DFT results

Zn5S3SeTe (Imm2), (100) surface, 7.9 Å film; LAK (remark: doubtful: it includes the strain energy of another functional's geometry); surface energy σ 0.4 J/m2
ScPt3, (111) thin film, ca. 9 Å thick, outermost scandium exchanged for lanthanum; PBEsol; DOS within ~0.2 eV of EF 0.894 states/eV per atom
orthorhombic NaTaO3 (Pnma); MACE-MPA-0 (machine-learned potential); volume 12 Å3/atom [lab value: volume 11.74 Å³/atom (diffraction)]
Nb3S4 (P6_3/m, No. 176), neutral missing S atom (6-fold site), supercell size: 28 atoms; PBEsol (remark: doubtful); DOS within ~0.4 eV of EF 0.416 states/eV per atom
GeSSe (P3m1, No. 156); PBE+D3(BJ); incompressibility 40 GPa
WZ InP, (11-20) surface plane, slab thickness = 8.3 Å; r²SCAN; surface energy σ 0.6 J/m2 [lab value: InP (F-43m): surface energy 0.86 J/m² ((110) face, fracture surface energy)]
ReRuB4 (P-6m2, No. 187), neutral C interstitial defect, supercell size: 24 atoms; WC; DOS within ~0.4 eV of EF 0.237 states/eV per atom
Cd3S2Te (P3m1, No. 156), P substituting for Te, -3% biaxial strain in the (0001) plane (indexed on the ordered cell), 1 in 4; LDA (remark: doubtful: the moment doesn't fit the electron count, so bands are partly filled on this k-mesh); computed ε(lowest unoccupied) − ε(highest occupied) 0.000 eV
TiSi (Cmmm, No. 65), (010) surface plane, slab thickness = 4.1 Å; PBEsol; surface energy σ 1.3 J/m2
GeCS4 (I-4, No. 82); r²SCAN; cell length a 5.388 Å; length of lattice vector c 8.171 Å
ordered Si2.5Ge1.5C (Cm, No. 8), neutral missing Si atom (site 4 of 5), supercell size: 30 atoms; PBEsol (remark: doubtful: a label or description may not fit the structure that was computed); DOS within ~0.4 eV of EF 0.187 states/eV per atom
ordered SnTe0.25S0.25Se0.5, 2D form; PET-OMAD-S (machine-learned potential) (remark: doubtful: the cell and its end members may not have kept one structure); enthalpy of mixing from the two-dimensional end members Sn2SSe and Sn2TeSe of the same structure type 16.60 meV/atom
ordered Hf0.5Ti0.5SiO4 (Imm2, No. 44); r2SCAN+rVV10 (remark: doubtful: it includes the strain energy of another functional's geometry); ΔH_mix relative to TiSi3O8 (Immm) and Hf3TiO8 (Immm) 83.10 meV/atom
zinc-blende HfC; PBE; volume 16 Å3/atom
TiNbCu2 (P2/m); PBE (remark: doubtful: it includes the strain energy of another functional's geometry); ΔEf 0.0 eV/atom
NbMo (Pm-3m, No. 221), (110) surface plane, slab thickness = 13.7 Å; PBE; surface energy σ 2.6 J/m2
Be2PI (R3m, No. 160), 2D form, 1 ML; PBE+D3(BJ); cleavage energy Ecl 0.4 J/m2
CsHgF3 (P4/mmm, No. 123), neutral missing F atom (site 1 of 2), +2% biaxial (001) strain, 30-atom supercell, elemental reference states; PBE; formation energy E_f 2.8 eV
CuAlSiSe4 (C2, No. 5), Mg substituting for Cu, 1/6 substitution; PBEsol (remark: doubtful: it includes the strain energy of another functional's geometry); energy of substitution -2.1 eV
CaC2-type LaC2; r²SCAN; volume 17 Å3/atom [lab value: volume 16.95 Å³/atom (diffraction)]
Cd2HgSeTe2 (P3m1, No. 156), (11-20) surface plane, slab thickness = 4.5 Å; PBEsol; ionization energy 5.4 eV
AlGa2N3 (Imm2, No. 44), (100) surface plane, slab thickness = 6.3 Å; r2SCAN+D4+SOC (remark: doubtful: it includes the strain energy of another functional's geometry); surface energy σ 2.4 J/m2
CaMgTe2 (P3m1, No. 156); PBEsol; cell length a 4.736 Å; length of lattice vector c 7.834 Å; calculated density 3.487 g/cc; mean distance to the closest neighbouring atom 2.845 Å; min. internuclear distance 2.775 Å
ordered Y3CdAl0.5Ga0.5S7 (P3, No. 143); PBEsol; calculated density 4.412 g/cc; mean distance to the closest neighbouring atom 2.491 Å; cell length a 9.579 Å; length of lattice vector c 6.175 Å; average distance from Al to its 4 nearest neighbors 2.254 Å; average distance from Ga to its 4 nearest neighbors 2.272 Å